Computed values

We ran r2SCAN meta-GGA on TiNbN2 (I4_1/amd, tetragonal) and found that its density is 6.91 g/cm³, its energy above competing phases is 108 meV/atom, its cohesive energy is 6.71 eV/atom and its states at Fermi level is 0.44 per eV per atom.
We ran HSE06 hybrid DFT on NaCdAs (P6_3/mmc, hexagonal) and found that its calculated least direct gap is 0.46 eV.
When Ni3Os2O8 (P1, triclinic) is calculated with r²SCAN+U, the density is 8.47 g/cm³ and the energy above competing phases is 63 meV/atom.
We ran r2SCAN meta-GGA on NiAsS (P213) and found that its largest atomic moment is 0.36 μB, its magnetisation is 0.10 T, its size of the spin polarisation at Fermi level is 27 % and its lead of parallel spins over the best other order is 0.8 meV per magnetic atom.
When Li2AgTl (F-43m, cubic) is calculated with r2SCAN meta-GGA, the volume is 18.2 Å³/atom.
We ran HSE06 hybrid DFT on Li3Y2P3 (R-3m, rhombohedral) and found that its calculated band gap is 0.25 eV.
We ran r²SCAN+rVV10 on CrSF (Pmmn, orthorhombic) (remark: the magnetic order is undecided) and found that its net moment is 0.00 μB/atom.
We ran HSEsol on TlLaSe2 (P6_3/mmc, hexagonal) and found that its calculated least direct gap is 2.55 eV, its density is 6.59 g/cm³ and its energy above competing phases is 58 meV/atom.
We ran r²SCAN+rVV10 on Cs4Hf3Se14 (C2/c, monoclinic) and found that its density is 5.42 g/cm³, its energy above competing phases is -41 meV/atom and its cohesive energy is 4.11 eV/atom.
When NaYNiWO6 (P21) is calculated with r²SCAN+U, the largest atomic moment is 1.70 μB, the magnetisation is 0.00 T and the lead of parallel spins over the best other order is -4 meV per magnetic atom.
We ran r2SCAN meta-GGA on K2CdPb (Cmcm, orthorhombic) and found that its volume is 38.8 Å³/atom. Experimentally, K2CdPb (Ama2) has a volume of 38.04 Å³/atom (diffraction).
We ran r²SCAN+rVV10 on half-Heusler MnPtSn and found that its largest atomic moment is 4.05 μB, its magnetisation is 0.78 T, its size of the spin polarisation at Fermi level is 26 % and its lead of parallel spins over the best other order is 10 meV per magnetic atom. Experiment gives it an ordered moment of 3.52 μB (cubic half-Heusler, for Mn, 2 K, powder neutron diffraction) and a saturation moment per atom of 1.17 μB (ground state).
When TaVCo (Cmcm) is calculated with r2SCAN meta-GGA, the bulk modulus is 220 GPa.
We ran r2SCAN meta-GGA on L12 FePd3 (Pm-3m, cubic) and found that its energy of formation is -0.16 eV/atom. Experimentally, it has a formation enthalpy of -63.99 kJ/mol (high-temperature direct synthesis calorimetry).
When Sr7Fe2O11 (I4/mmm, tetragonal) is calculated with r2SCAN meta-GGA, the density is 5.20 g/cm³, the energy above competing phases is 26 meV/atom, the cohesive energy is 5.29 eV/atom and the states at Fermi level is 0.05 per eV per atom.
When LaNb3O6 (Cm, monoclinic) (gap: HSE06, wavelength: 589, thickness: 500) is calculated with an independent-particle absorption spectrum (r²SCAN, shifted to HSE06's gap), the calculated height of the onset of absorption above the band gap is 0.19 eV, the refractive index at 589 nm is 3.20 and the birefringence at 589 nm is 1.187.
When TbS2 (P2_1/c, monoclinic) is calculated with r2SCAN meta-GGA, the volume is 20.3 Å³/atom.
We ran r²SCAN+rVV10 on CsMnFeSe3 (C2/m, monoclinic) and found that its net moment is 0.00 μB/atom.
When ScBr3 (R-3, rhombohedral) is calculated with HSE06 hybrid DFT, the calculated band gap is 4.25 eV. Measurements on it find an optical gap of 3.5 eV (p to d band edge, approximate, optical absorption).
We ran r2SCAN meta-GGA on Cs4BiBr3 (C2/m) and found that its electronic permittivity is 4.03.
We ran r²SCAN+U on CuMnCrO6 (P-1) and found that its net moment is 0.00 μB/atom.
We ran PBEsol, harmonic on RbBF4 (R3m, rhombohedral) and found that its lowest optical phonon at Γ (negative if imaginary) by PBEsol is 48 cm⁻¹, its highest phonon at Γ without the LO shift by PBEsol is 1045 cm⁻¹, its lowest phonon among the waves that double the cell (negative if imaginary) by PBEsol is -12 cm⁻¹ and its top of the phonon spectrum by PBEsol is 1125 cm⁻¹.
We ran GGA-PBE on Sm2Rh15 (R-3m, rhombohedral) and found that its bulk modulus is 191 GPa.
We ran HSE06 hybrid DFT on LiLaTi2O6 (R3, rhombohedral) and found that its calculated band gap is 5.32 eV.